Zn3S2Se (P3m1, No. 156) was studied in PBEsol, where its lattice constant a equals 3.848 Å, its c lattice constant equals 18.91 Å, its D_calc equals 4.646 g/cm^3, its mean nearest-neighbor separation equals 2.342 Å, its minimum first-shell coordination distance d_min of S equals 2.312 Å and its distance from sulfur to the furthest atom in its first coordination sphere equals 2.343 Å.
Within PBEsol, the cadmium indium aluminum oxide CdInAlO4 (R3m, No. 160) (+2% strain applied along the [11-20] axis) is found to have a lattice constant a of 3.317 Å, a c lattice constant of 26.86 Å, a D_calc of 6.110 g/cm^3, a mean nearest-neighbor separation of 1.994 Å, a minimum first-shell coordination distance d_min of Al of 1.841 Å and a distance from aluminum to the furthest atom in its first coordination sphere of 1.937 Å.
In the lab, LaZn2 (Imma) shows a = 4.677, b = 7.615, c = 7.749 Å (diffraction, on the paper's own axes). Within PBEsol, LaZn2 intermetallic (Imma, No. 74) is found to have a lattice constant a of 4.614 Å, a b lattice parameter of 7.548 Å, a c lattice constant of 7.270 Å, a D_calc of 7.074 g/cm^3 and a mean nearest-neighbor separation of 2.756 Å.
the iridium nickel germanide IrNiGe2 (Pmn21, No. 31) (biaxially strained by +2% in the (001) plane) was studied in PBE, where its lattice constant a equals 3.705 Å, its b lattice parameter equals 5.496 Å, its c lattice constant equals 6.001 Å, its D_calc equals 10.77 g/cm^3, its mean nearest-neighbor separation equals 2.438 Å and its minimum first-shell coordination distance d_min of Ir equals 2.440 Å.
Within PBEsol, Mn2PtGa (Pmmm) (-2% uniaxial strain along [010]) is found to have a lattice constant a of 2.764 Å, a b lattice parameter of 3.680 Å, a c lattice constant of 5.299 Å, a D_calc of 11.54 g/cm^3, a mean nearest-neighbor separation of 2.640 Å and a minimum first-shell coordination distance d_min of Mn of 2.631 Å.
BaPbSr2Hf4O12 (I4/mmm, No. 139) was studied in r²SCAN, where its lattice constant a equals 5.830 Å, its c lattice constant equals 16.50 Å, its D_calc equals 8.444 g/cm^3, its mean nearest-neighbor separation equals 2.223 Å, its minimum first-shell coordination distance d_min of O equals 2.044 Å and its distance from oxygen to the furthest atom in its first coordination sphere equals 2.080 Å.
In the lab, Re3B (Cmcm) shows a = 2.89, b = 9.313, c = 7.258 Å (diffraction, on the paper's own axes). In the lab, Re3B (orthorhombic, Cmcm) at ambient pressure shows a density of 19.36 g/cm³ (theoretical density). Within PBE, the rhenium boride Re3B (Cmcm, No. 63) (at a pressure of 8 GPa) is found to have a lattice constant a of 2.883 Å, a b lattice parameter of 9.327 Å, a c lattice constant of 7.281 Å, a D_calc of 19.32 g/cm^3, a mean nearest-neighbor separation of 2.220 Å and a minimum first-shell coordination distance d_min of Re of 2.207 Å.
Within PBE+U, Ba3VRhO6 (C2/c) is found to have a lattice constant a of 9.573 Å, a b lattice parameter of 10.14 Å, a c lattice constant of 7.000 Å and an interaxial angle β in the conventional cell of 94.70 deg.